At the DFT (LDA) level, Ti2AlB2 [P-6m2] (compare: mixture) shows a volume in the local-density approximation of 11.55 A^3/atom and a LDA formation energy of -0.829 eV per atom.
According to DFT (LDA), LiCo2Ge [Fm-3m] (compare: mixture) has a volume in the local-density approximation of 10.18 A^3/atom and a LDA formation energy of -0.316 eV per atom. Measurements on LiCo2Ge (Fm-3m) find a volume of 11.41 Å³/atom (diffraction).
At the DFT (LDA) level, tetragonal Zr₂CuSb₃ [#115] (compare: mixture) shows a volume in the local-density approximation of 20.90 A^3/atom and a LDA formation energy of -0.522 eV per atom. Experiment gives Zr2CuSb3 (P-4m2) a volume of 22.51 Å³/atom (diffraction).
According to DFT (LDA), tetragonal NaMg₂Pd₂Pt [#123] (compare: mixture) has a volume in the local-density approximation of 15.63 A^3/atom and a LDA formation energy of -0.542 eV per atom.
At the DFT (LDA) level, tetragonal Y₂Pd₆B [#123] (compare: structure) shows a volume in the local-density approximation of 15.45 A^3/atom and a LDA formation energy of -0.822 eV per atom.
At the DFT (LDA) level, cubic BaAl₂ [#227] (compare: elements) shows a volume in the local-density approximation of 23.95 A^3/atom and a LDA formation energy of -0.286 eV per atom.
According to DFT (LDA), orthorhombic MgTeO₄ [#65] (compare: structure) has a volume in the local-density approximation of 10.82 A^3/atom and a LDA formation energy of -1.907 eV per atom.
At the DFT (LDA) level, orthorhombic LiH₂AsO₄ [#43] (compare: mixture) shows a volume in the local-density approximation of 10.03 A^3/atom and a LDA formation energy of -1.621 eV per atom. When LiH2AsO4 (Pna21) is measured, the volume is 11.31 Å³/atom (diffraction).
According to DFT (LDA), tetragonal Mg₂PdIn₂ [#123] (compare: mixture) has a volume in the local-density approximation of 19.39 A^3/atom and a LDA formation energy of -0.366 eV per atom.
At the DFT (LDA) level, rhombohedral KBrO₃ [#160] (compare: mixture) shows a volume in the local-density approximation of 15.04 A^3/atom and a LDA formation energy of -0.884 eV per atom. In experiments on KBrO3 (R3m), the volume is 16.95 Å³/atom (diffraction) and the formation enthalpy is -360.2 kJ/mol (298 K).
According to DFT (LDA), CdCN2 [R-3m] (compare: mixture) has a volume in the local-density approximation of 12.51 A^3/atom and a LDA formation energy of -0.048 eV per atom. Experimentally, CdCN2 (R-3m) has a volume of 13.10 Å³/atom (diffraction).